Calculated properties

crystal  symmetry  case  method  calculated band gap [eV]  measured
TaFeIrNi  Pmmm  -  PBEsol+SOC  0.00  -
BaCu2SnS4  I222  at 1 GPa  r2SCAN  1.10  BaCu2SnS4 (P31) at ambient pressure: band gap = 1.95 eV
BaRh<sub>2</sub>P<sub>2</sub>  I4/mmm, No. 139  -  rev-vdW-DF2  0.00  band gap = 0 eV (a metal, no gap)
InBi  P-6m2  -1% uniaxial strain along [0001]  HSE06  0.00  -
scandium polonide  P6<sub>3</sub>/mmc, No. 194  -  r2SCAN  0.00  -
δ-Pd2Al3  P-3m1  +3.38% shear strain between [0001] and [11-20]  N12  0.00  -
Ta<sub>4</sub>V<sub>6</sub>GeSi  P-3m1, No. 164  -1% (0001) biaxial strain  PBEsol  0.00  -
yttrium sesquioxide  Ia-3, No. 206  lattice fixed to that of La<sub>2</sub>O<sub>3</sub>  revTPSS  3.56  unstrained Y2O3 (cubic, Ia-3): band gap = 5.9 eV
Mg<sub>2</sub>Ga<sub>2</sub>S<sub>5</sub>  P-3m1, No. 164  -1% (0001) biaxial strain  sX-LDA  2.17  -
CrPt4Ni3  I4/mmm  -1.2% uniaxial strain along [001]  PBEsol+DMFT  0.00  -
Ga<sub>2</sub>SnSi<sub>3</sub>O<sub>11</sub>  P1, No. 1  lattice fixed to that of Al<sub>2</sub>SnSi<sub>3</sub>O<sub>11</sub>  HSE06+D3(BJ)  4.24  -
CsAlS<sub>2</sub>  C2/c, No. 15  -0.75% strain applied along the [010] axis  GW (G0W0@HSE06)  5.68  -
Ag<sub>2</sub>SnTe<sub>3</sub>  Cmc2<sub>1</sub>, No. 36  -  HSE06  0.59  Ag2SnTe3 (phase not stated): band gap = 0.08 eV (thermal gap, transport)
Ni<sub>5</sub>ZnAl<sub>2</sub>  Cmmm, No. 65  -  LDA  0.00  -
Ru<sub>2</sub>NiAl  Fm-3m, No. 225  biaxially strained by +1% in the (001) plane, cell otherwise fixed  PBEsol  0.00  -
cobaltous sulfide  P4<sub>2</sub>/mmc, No. 131  -  HSE06  0.00  -